When Y3AgN [Imma] is calculated with r2SCAN meta-GGA, the formation energy per atom is -0.92 eV per atom.
We ran HSE06 hybrid DFT on monoclinic Ca$_2$Mn$_3$O$_8$ [C2/m] and found that its formation energy per atom is -2.21 eV per atom.
When monoclinic Ba$_2$O(SO$_4$) [P2$_1$/c] is calculated with r2SCAN meta-GGA, the formation energy per atom is -2.51 eV per atom.
We ran r²SCAN+rVV10 on orthorhombic TiGeSi [Cmcm] and found that its formation energy per atom is -0.51 eV per atom.
When monoclinic Zn$_8$PdAl$_{15}$O$_{32}$ [C2/m] is calculated with r²SCANh, the formation energy per atom is -2.79 eV per atom.
When triclinic Gd$_8$Lu$_7$CrO$_{24}$ [P$\bar{1}$] is calculated with r2SCAN meta-GGA, the formation energy per atom is -3.66 eV per atom.
When tetragonal Ta$_4$Nb$_4$Ru [I4/mmm] is calculated with r2SCAN meta-GGA, the formation energy per atom is -0.17 eV per atom.
We ran r²SCAN+rVV10 on Ca3Al2P4 [C2/c] and found that its formation energy per atom is -1.19 eV per atom.
We ran optB86b-vdW on 1T-ZrTe2 [P-3m1] and found that its formation energy per atom is -0.90 eV per atom. As measured, it has a formation enthalpy of -294.1 kJ/mol (powder, 298.15 K, fluorine combustion calorimetry).
When SiTe8Se7O32 [P1] is calculated with r²SCANh, the formation energy per atom is -0.96 eV per atom.
We ran r2SCAN meta-GGA on cubic Cs$_4$Au$_3$ [I$\bar{4}$3d] and found that its formation energy per atom is -0.31 eV per atom.
When orthorhombic Ba$_3$Pt$_4$Bi$_4$ [Immm] is calculated with r2SCAN meta-GGA, the formation energy per atom is -0.75 eV per atom.
We ran r2SCAN meta-GGA on monoclinic Zr$_2$TiN$_2$ [C2/m] and found that its formation energy per atom is -1.64 eV per atom.
We ran r2SCAN meta-GGA on orthorhombic SrPtZn [Cmcm] and found that its formation energy per atom is -0.71 eV per atom.
We ran r²SCAN+rVV10 on monoclinic HgNO$_2$ (mercury(I) nitrite) [P2$_1$/c] and found that its formation energy per atom is -0.23 eV per atom.
We ran r2SCAN meta-GGA on monoclinic Ca$_7$Ir$_{16}$NbO$_{48}$ [C2/m] and found that its formation energy per atom is -1.40 eV per atom.
When CsCl-type YMg is calculated with r2SCAN meta-GGA, the formation energy per atom is -0.12 eV per atom. Experiment gives YMg (Pm-3m) a formation enthalpy of -25.2 kJ/mol (powder).
We ran r²SCAN+rVV10 on wurtzite indium(III) phosphide [P6$_3$mc] and found that its formation energy per atom is -0.35 eV per atom. When InP (cubic, F-43m) is measured, the formation enthalpy is -85 kJ/mol.
When orthorhombic YMnGa [Pnma] is calculated with r2SCAN meta-GGA, the formation energy per atom is -0.51 eV per atom.
When rhombohedral HgPb$_4$ [R$\bar{3}$m] is calculated with r2SCAN meta-GGA, the formation energy per atom is 0.01 eV per atom.
We ran r2SCAN meta-GGA on monoclinic Y$_3$Zr$_2$N$_4$ [C2/m] and found that its formation energy per atom is -1.73 eV per atom.
We ran r2SCAN meta-GGA on tetragonal ZrTaSb [I4/mmm] and found that its formation energy per atom is -0.54 eV per atom.
When tetragonal Cu$_4$HfTe$_4$ [I$\bar{4}$2m] is calculated with r2SCAN meta-GGA, the formation energy per atom is -0.36 eV per atom.
We ran r²SCAN+rVV10 on RbCdCl3 [Pnma] and found that its formation energy per atom is -1.83 eV per atom. As measured, RbCdCl3 (Pnma) has a formation enthalpy of -856.3 kJ/mol (by solution calorimetry).
When η-carbide-type Ti$_4$Ni$_2$O is calculated with r2SCAN meta-GGA, the formation energy per atom is -1.15 eV per atom.
We ran r²SCAN+rVV10 on orthorhombic Ba$_2$CdSb$_2$ [Cmc2$_1$] and found that its formation energy per atom is -1.07 eV per atom.
When tetragonal Er$_4$Pb$_2$C [I4/mmm] is calculated with r2SCAN meta-GGA, the formation energy per atom is -0.77 eV per atom.
When Ti40Ga10PN20 [Amm2] (no spin) is calculated with r2SCAN meta-GGA, the formation energy per atom is -1.28 eV per atom.
We ran r2SCAN meta-GGA on trigonal LiHfSe$_2$ [P$\bar{3}$m1] and found that its formation energy per atom is -1.47 eV per atom.
When tetragonal Pt$_4$Si [P4/nmm] is calculated with r2SCAN meta-GGA, the formation energy per atom is -0.48 eV per atom.
We ran r2SCAN meta-GGA on orthorhombic Sc$_2$Cu$_5$Ga$_3$ [Cmc2$_1$] and found that its formation energy per atom is -0.34 eV per atom.
When tetragonal Hf$_2$Bi [I4/mmm] is calculated with r²SCAN+rVV10, the formation energy per atom is -0.16 eV per atom.